| Crystal | Space group | System | observed | Method | Remark | Result |
|---|---|---|---|---|---|---|
| InB₃Sb₄ | Cm | - | - | r²SCAN | without LO-TO splitting | top optical phonon 574 cm-1 |
| Co₂Si | Fm-3m | - | - | WC | - | density of states within about 0.4 eV of the Fermi level 1.432 states/eV per atom |
| Sr₂CdBr₆ | P-31m | pressure: 1.5 GPa | - | RS-DDH | - | computed smallest direct gap 5.375 eV |
| Gd3ScO | Pm-3m | -2.4% biaxial strain in the (001) plane | - | PBEsol+SOC | not the ground state | density of states within about 0.2 eV of the Fermi level 1.012 states/eV per atom; largest spin moment on one atom 6.820 μB; largest orbital moment on one atom, in size 0.058 μB |
| Al₅N₂As₃ | R3m | - | - | PET-MAD-S 1.6 (machine-learned potential) | - | elastic constant C44 44.94 GPa; Poisson's ratio (Hill average) 0.288; Vickers hardness (empirical estimate) 6.946 GPa; longitudinal speed of sound in a polycrystal 6.467 km/s; transverse speed of sound in a polycrystal 3.527 km/s; elastic Debye temperature 451.9 K |
| CoPd | P4/mmm | - | Co0.5Pd0.5 (alloy, Fm-3m): ordered moment = 1.97 μB (for Co, magnetic diffuse neutron scattering) | LDA | - | density of states within about 0.4 eV of the Fermi level 1.317 states/eV per atom; spin polarisation near the Fermi level -73.25 %; largest spin moment on one atom 1.864 μB |
| KLi₆PO₆ | R-3m | - | - | GGA-PBEsol | - | elastic Debye temperature 784.7 K |
| Fe₂Co₄NiPtB₄ | Amm2 | - | - | r²SCAN | - | mean distance from Pt to its 15 nearest neighbours 2.568 Å |